| crystal | space group | system | theory | remark | result | measured |
|---|---|---|---|---|---|---|
| tetraarsenic triselenide (As4Se3) | R-3m, No. 166 | at 4.5 GPa | r2SCAN+D3(BJ) | - | softest optical mode frequency at q = 0 (negative if unstable) 43.03 cm⁻¹ | - |
| sodium hexafluorostannate(IV) (Na2SnF6) | P-31m, No. 162 | - | r²SCAN | - | unit-cell parameter a 5.431 Å; unit cell dimension c 4.739 Å; D_calc 3.822 g cm⁻³; avg. NN distance r_NN 2.045 Å | Na2SnF6 (tetragonal): density = 3.64 g/cm³ |
| Cs2LiScCl6 | Fm-3m | at 1 GPa | HSE | - | calculated E_g (direct) 5.427 eV | - |
| ScTiP2 | P4/mmm, No. 123 | - | SevenNet-0 (machine-learned potential) | - | atomic volume 17.2 Å³/atom | - |
| MgLa2Al | Fm-3m, No. 225 | - | CHGNet 0.3.0 (machine-learned potential) | - | atomic volume 29.3 Å³/atom | - |
| Hf2TiN | P63/mmc | - | MACE-MPA-0 (machine-learned potential) | - | B_0 169 GPa | - |
| Ba2GaO3Cl | P4/nmm, No. 129 | - | LDA | doubtful: it includes the strain energy of another functional's geometry | E_f -2.76 eV per atom | - |
| TaIrTiAl | F-43m, No. 216 | - | RPA@PBEsol | not the ground state; doubtful: it includes the strain energy of another functional's geometry | E_f -0.45 eV per atom | - |
| Rb2HfBr4I2 | C2/m, No. 12 | - | r²SCAN | without LO-TO splitting | highest-frequency Γ mode without LO–TO splitting 196 cm⁻¹ | - |
| Sn3CdZn2O6 | P3m1, No. 156 | - | AM05+U | - | calculated bandgap 0.00 eV | - |
| ScHfIrPd | F-43m, No. 216 | - | GGA-PBEsol | - | B_0 173 GPa | - |
| W5Mo4 | I4/mmm, No. 139 | at 2.5 GPa | GGA-PBEsol | without LO-TO splitting | highest-frequency Γ mode without LO–TO splitting 255 cm⁻¹ | - |
| τ-manganese aluminum | - | (110) in-plane biaxial strain of -2.4%, no out-of-plane cell relaxation | HSE | doubtful; without LO-TO splitting | highest-frequency Γ mode without LO–TO splitting 287 cm⁻¹ | - |
| BeHgS2 | Cm, No. 8 | - | HSE | - | E_f -0.65 eV per atom | - |
| AuVS2 | R-3m, No. 166 | - | LDA | - | atomic volume 15.8 Å³/atom | AuVS2 (P63/mmc): volume = 16.49 Å³/atom (diffraction) |
| CsCuC2 | P4/mmm, No. 123 | - | GGA-PBEsol | - | calculated bandgap 1.61 eV | - |
| IF3 | Cmc21 | at 4 GPa | r2SCAN+D3(BJ) | doubtful: it relaxed to a cell whose proportions differ from the given one's by over 8% | softest optical mode frequency at q = 0 (negative if unstable) 51.15 cm⁻¹ | - |
| TiP2O6F2 | P-3m1 | +1.5% biaxial strain in the (0001) plane | HSE06+BSE | - | binding energy of the first direct exciton 1.387 eV; excitation energy of the lowest-lying bright excitonic state 3.136 eV; refractive index at 589 nm including excitonic effects 1.869 | - |
| YZn2 | P-62m | - | SevenNet-0 (machine-learned potential) | without LO-TO splitting | highest-frequency Γ mode without LO–TO splitting 171 cm⁻¹ | - |
| K2Ta2SeS3 | P3m1, No. 156 | - | SCAN+rVV10 | - | E_f -1.25 eV per atom | - |
| HfFe5 | F-43m, No. 216 | at 5 GPa | HSE | without LO-TO splitting | highest-frequency Γ mode without LO–TO splitting 409 cm⁻¹ | - |
| ordered In3Se0.5S1.5 | Pm, No. 6 | - | PET-OMAD-S (machine-learned potential) | - | transverse elastic wave velocity in the polycrystal 1.565 km/s; Debye temperature from elastic constants 180.8 K | - |
| KSeO2H | P21/m, No. 11 | - | GGA-PBEsol | - | softest optical mode frequency at q = 0 (negative if unstable) 55.14 cm⁻¹; mean electronic dielectric constant ε_∞ 3.187; n_∞ (orientational average) 1.785 | - |
| Co2Pt2CuAl | P4mm, No. 99 | - | MACE-MPA-0 (machine-learned potential) | - | B_0 193 GPa | - |
| CuGa4AlTe8 | P-42m, No. 111 | - | r²SCAN | - | calculated E_g (direct) 0.606 eV | - |
| PtZnSi4N4 | P42/mcm, No. 132 | - | GGA-PBEsol | - | softest optical mode frequency at q = 0 (negative if unstable) -28.40 cm⁻¹; mean electronic dielectric constant ε_∞ 4.848; n_∞ (orientational average) 2.202 | - |
| Ba3BeN2O | P4/mmm, No. 123 | - | GGA-PBEsol | - | electron effective mass m* 0.50 m_0 | - |
| rock-salt ZnO | Fm-3m | -1% uniaxial strain along [001] | LDA | - | calculated bandgap 1.08 eV | unstrained ZnO (hexagonal): band gap = 3.2 eV (300 K, direct) |
| Ta2NbSnS8 | Pmm2, No. 25 | - | rVV10 | - | near-Fermi-level density of states (DOS, window half-width ≈ 0.4 eV) 0.536 states/eV per atom | - |
| CrC | Fm-3m | +0.8% biaxial strain in the (110) plane | WC | - | net magnetization 0.68 Bohr magnetons per atom | - |
| Fe3Pt3Sb2As | P-6, No. 174 | - | r2SCAN+rVV10 | - | near-Fermi-level density of states (DOS, window half-width ≈ 0.2 eV) 0.629 states/eV per atom; spin polarization near the Fermi level -38.36 %; largest local spin magnetic moment μ_spin 2.974 μB | - |
| RbH2SI | Pmma, No. 51 | - | r2SCAN+D3(BJ)-ATM | - | reciprocal of the direction-averaged inverse hole effective mass 1.379 m_0; highest Γ-point phonon frequency of the simulation cell 2522 cm⁻¹ | - |